- In3Ga3AsP2Sb3 (space group Pm): DFT-PBEsol mean distance from As to its 4 nearest neighbours 2.581 Å, mean distance from P to its 4 nearest neighbours 2.502 Å
- monoclinic Ge3Si (space group C2/m), +0.8% in-plane biaxial strain, (100)-oriented (pseudocubic {111}): DFT-PBEsol lattice constant a 7.951 Å, lattice constant b 8.013 Å, lattice constant c 6.870 Å
- Te, (0001) surface slab, thickness ~8 Å, S replacing the outermost Te atoms: DFT-PBE work function 5.31 eV
- C11b NbSi2 (space group I4/mmm), neutral Si vacancy, 27-atom supercell: DFT (LDA) density of states within about 0.4 eV of the Fermi level 0.421 states/eV per atom
- BeSiP2, (11-20) surface slab, film thickness ~11 Å, plane indexed on the ordered lattice, Sb replacing the outermost P atoms: HSE03 calculated band gap 0.63 eV
- trigonal In2AlNSb2 (space group P3m1), neutral In vacancy (4-fold site), 24-atom supercell: LAK density of states within about 0.4 eV of the Fermi level 0.257 states/eV per atom
- monoclinic SnPt2SSe5 (space group Cm), free-standing 2D crystal, 1-layer-thick film: vdW-DF-cx (remark: doubtful: it includes the strain energy of another functional's geometry) energy of formation -0.29 eV per atom
- cubic ZrCo2 (space group Fd-3m), neutral Co antisite on the Zr site, Zr-rich limit, 24-atom supercell: DFT (r2SCAN) (remark: doubtful: it includes the strain energy of another functional's geometry) defect formation energy -1.14 eV
- tetragonal PbSiC2 (space group P-4m2), neutral Pb self-interstitial, relative to the pure elements, supercell of 32 atoms: MACE-MPA-0 (machine-learned potential) defect formation energy 4.44 eV
- orthorhombic In2AlAsSb2 (space group Imm2), Se substitutional on Sb (next to 4 In), -4.5% equibiaxial strain parallel to (001), a {001} plane of the underlying tetragonal lattice, Se doping level 10%: DFT-PBE lattice constant a 4.270 Å, lattice constant b 4.308 Å, lattice constant c 19.93 Å, mean distance from the doped site to its 4 nearest neighbours 2.762 Å, change in volume per atom 0.529 %
- hexagonal WSSe (space group P-6m2), Cr substitutional on W (next to 6 Se), 1 out of 12: PBE+D3(BJ) (remark: doubtful) substitution energy 0.24 eV
- orthorhombic MoCo2B4(001) surface (space group Immm), 6.2-Å-thick slab: DFT-PBE density of states within about 0.2 eV of the Fermi level 0.648 states/eV per atom
- orthorhombic TiAl2(100) surface (space group Cmmm), 9.8-Å-thick slab: r²SCAN+D3(BJ)-ATM surface energy 2.10 J/m²
- NaYAsBr (space group R3m): DFT (LDA) volume 25.3 Å³ per atom
- ZnCdO2, (110) surface slab, around 9 Å thick, {100} surface in the parent cubic setting, substitutional Ca on the outermost Cd sites: DFT-PBE mean distance to the nearest neighbour 2.185 Å, height between the outermost atoms 7.046 Å, distance from a replaced site to the nearest atom of the rest of the film 2.302 Å
- monoclinic LuScSi2O7 (space group C2): DFT-PBEsol calculated band gap 4.74 eV
- rhombohedral Hf5SiN8 (space group R-3m): SevenNet-l3i5 (machine-learned potential) energy of formation -1.46 eV per atom
- trigonal HfPt3Se4Te4 (space group P3m1), free-standing 2D crystal, 1-layer-thick film: rev-vdW-DF2 (remark: doubtful) electron affinity 5.17 eV
- monoclinic Pb3Sn2S2Se3 (space group Cm), Bi substitutional on Pb (site 1 of 3), 1 out of 9: DFT-PBE calculated gap between filled and empty levels 0.000 eV
- trigonal HgZnSeTe(11-20) surface (space group P3m1), 6.5-Å-thick slab: vdW-DF-cx calculated band gap 1.30 eV
- monoclinic Ag2CuSn(010) surface (space group Pm), 11.5-Å-thick slab: DFT (r2SCAN) work function 4.50 eV
- CdZnSSe (space group P3m1): hybrid DFT (HSE06) calculated smallest direct gap 1.627 eV [expt.: Cd0.5Zn0.5S0.5Se0.5 (wurtzite, P63mc): band gap 2.43 eV (film, 300 K, optical transmission)]
- monoclinic GeSi11 (space group Cm), P substitutional on Si (site 3 of 11), 1 out of 33: DFT-PBEsol calculated gap between filled and empty levels 0.000 eV
- LaCu2Si2 (space group I4/mmm): DFT-PBE lattice constant a 4.162 Å, lattice constant c 9.946 Å, density 6.210 g/cm³, mean distance to the nearest neighbour 2.587 Å, shortest distance between two atoms 2.437 Å [expt.: a = 4.152, c = 9.932 Å (ThCr2Si2 type, powder, 300 K, X-ray diffraction)]